Calculated properties

1. BaPt4Ge12 (space group Im-3), Cu substituting for Pt, 1 in 8: HSE12 density of states within about 0.4 eV of the Fermi level 0.378 states/eV per atom
2. laurionite-type BaHOI, calcium replacing barium (CaBa), 1 of 8 replaced: DFT (r2SCAN) lattice constant a 8.025 Å, lattice constant b 4.446 Å, lattice constant c 11.15 Å, mean distance from the doped site to its 3 nearest neighbours 2.283 Å, change in volume per atom -2.239 %
3. ordered Ga0.625Al0.375Sb (space group Amm2, #38): r2SCAN0 calculated widest gap near the Fermi level 1.953 eV, calculated gap between filled and empty levels 1.953 eV
4. InAuCuBi (space group P3m1, #156), neutral indium on the bismuth site (InBi), 36-atom host supercell: vdW-DF3-opt1 density of states within about 0.4 eV of the Fermi level 0.379 states/eV per atom
5. ordered Ga0.375Al0.625As0.875Sb0.125 (space group Cm, #8), neutral aluminum on the arsenic site (AlAs) (site 6 of 7), 32-atom host supercell: DFT (r2SCAN) (remark: doubtful: the moment doesn't fit the electron count, so bands are partly filled on this k-mesh) net spin moment of the cell 1.083 μB, largest spin moment on one atom 0.170 μB
6. CaTl2PbBr6 (space group R3, #146): DFT (PBEsol) shear modulus (Hill average) 5.42 GPa, Young's modulus (Hill average) 15.01 GPa, elastic constant C11 33.07 GPa, elastic constant C12 23.42 GPa, elastic constant C13 18.30 GPa, elastic constant C33 21.18 GPa
7. Li2O (space group P42/mnm): GW (G₀W₀@r2SCAN) calculated band gap 5.7 eV; vs measured: Li2O (Fm-3m): band gap 8.0 eV
8. TiAgAl2 (space group I-4m2), (100) surface, 3.9 Å film: DFT (r2SCAN) mean distance to the nearest neighbour 2.693 Å, distance between the film's outermost nuclei 2.202 Å, shortest distance between two atoms 2.666 Å